First-principles data

crystal  symmetry  case  functional  result  observed
Ti  P6/mmm  -  spline MEAM (force field)  volume per atom 17 Å³ per atom  Ti (P63/mmc): volume 17.66 Å³/atom (diffraction)
V2CS2  P-3m1, trigonal  ultrathin sheet, 3 layers  LDA  DOS within ~0.2 eV of E_F 0.338 states/eV per atom  -
RuTlOCl4  C2/m, monoclinic  ultrathin sheet, 1 layer  HSE06  WF 7.0 eV  -
ordered In0.8Al0.2P  I-4m2, tetragonal  (100) surface plane, 6.1 Å film  r2SCAN  theoretical band gap 0.8 eV  In0.8Al0.2P (P63mc): band gap 1.8 eV (nanostructure, 300 K, broad cathodoluminescence peak assigned to the shell)
Si7C5  Pm, monoclinic  neutral interstitial lithium atom, 24-atom cell  PBEsol  DOS within ~0.4 eV of E_F 0.152 states/eV per atom  -
Zr4GaC2P  P-6m2, hexagonal  hafnium-for-zirconium substitution (site 2 of 2), 6.25% Hf  optB88-vdW  DOS within ~0.4 eV of E_F 0.419 states/eV per atom  -
FrAsSe3  P21, monoclinic  neutral selenium on the arsenic site, 30-atom cell  HLE17  theoretical energy of the lowest unoccupied state relative to the highest occupied state 0.614 eV  -
ordered CdS0.125Se0.375Te0.5  P3m1, trigonal  phosphorus-for-selenium substitution (site 2 of 3), 1 in 9  PBEsol  theoretical energy of the lowest unoccupied state relative to the highest occupied state 0.000 eV  -